Computed values

With r²SCAN+D3(BJ), we obtain for hexagonal CdSiN₂ (space group P6̄m2) a calculated density of 4.909 g cm⁻³, an average nearest-neighbor distance of 1.946 Å, an a-axis lattice constant of 3.371 Å, a length of lattice vector c of 5.793 Å and an avg. NN distance at the Cd site (3 neighbors) of 1.946 Å.
Calculations on tetragonal CaSbNO₂ (space group I4/mcm) with GAM yield a ΔHf of -1.05 eV atom⁻¹.
With hybrid DFT (HSE06), we obtain for rhombohedral Mg₃Cu₂In₂ (space group R3̄m) an average volume per atom of 19.4 Å^3/atom.
Calculations on trigonal BaTiTe₃ (space group P3m1) with hybrid DFT (HSE06) yield a computed minimum direct band gap of 0.879 eV.
With PET-OMAD-S (machine-learned potential), we obtain for ScHfBi (space group I4/mmm) a bulk modulus B0 of 80 GPa.
Experiment gives C22H8NiO6S12 (P21/c) a volume of 14.38 Å³/atom (290 K, diffraction). Calculations on monoclinic C₂₂H₈NiO₆S₁₂ (space group P2₁/c) with DFT (LDA) yield an average volume per atom of 12.9 Å^3/atom.
With MACE-MPA-0 (machine-learned potential), we obtain for orthorhombic Ba₃Ga₂Ge₂ (space group Immm) a Hill-averaged shear modulus GH of 18.31 GPa, a Hill Young's modulus EH of 46.55 GPa, a VRH Poisson's ratio of 0.271, a speed of sound (longitudinal, polycrystalline) of 3.324 km s⁻¹, an aggregate shear-wave velocity VS of 1.863 km s⁻¹ and a θD from elastic constants of 195.8 K.
Calculations on trigonal Sb₂SSe₂ (space group P3̄m1) with rev-vdW-DF2 yield an average volume per atom of 26.7 Å^3/atom.
Calculations on tetragonal V₈Au (space group I4/mmm) (-1% [001] uniaxial strain) with MACE-MPA-0 (machine-learned potential) yield a strain-induced change in total energy of 0.713 meV atom⁻¹ and a uniaxial stress (tension positive) of -1.641 GPa.
With hybrid DFT (HSE06), we obtain for NaLiSnTeO6 (space group R3) an average volume per atom of 12.6 Å^3/atom.
Calculations on monoclinic C₁₂H₆N₂O₂S₂ (space group P2₁/c) with rev-vdW-DF2 (remark: doubtful) yield an effective mass of electrons of 2.94 m_0.
Calculations on CdZn5S4Te2 (space group R3) with vdW-DF-cx yield a ΔHf of -0.70 eV atom⁻¹.
In the lab, unstrained LiCrO2 (R-3m) shows a volume of 8.76 Å³/atom (diffraction). Calculations on monoclinic lithium chromite (LiCrO₂) (space group C2/m) (-1.5% (001) biaxial strain) with rigid-ion Morse (force field) (remark: doubtful: it relaxed to a cell whose proportions differ from the given one's by over 8%) yield an average volume per atom of 8.6 Å^3/atom.
With hybrid DFT (HSE06), we obtain for orthorhombic Be₃ZnTe₃S (space group Imm2) (Cm chemical order, 42% hetero-pairs) a computed Eg of 2.56 eV.
Experiment gives Ti0.5Si0.5O2 (alloy) a static permittivity of 23 (sol-gel film calcined at 600 C, 0.5 kHz to 13 MHz, approximate). With DFT (PBEsol), we obtain for cubic titanium orthosilicate (TiSiO₄) (space group F4̄3m) an εs of 4.9.
With DFT (r2SCAN), we obtain for CsRbSrH4 (space group Cmcm) a computed minimum direct band gap of 3.350 eV.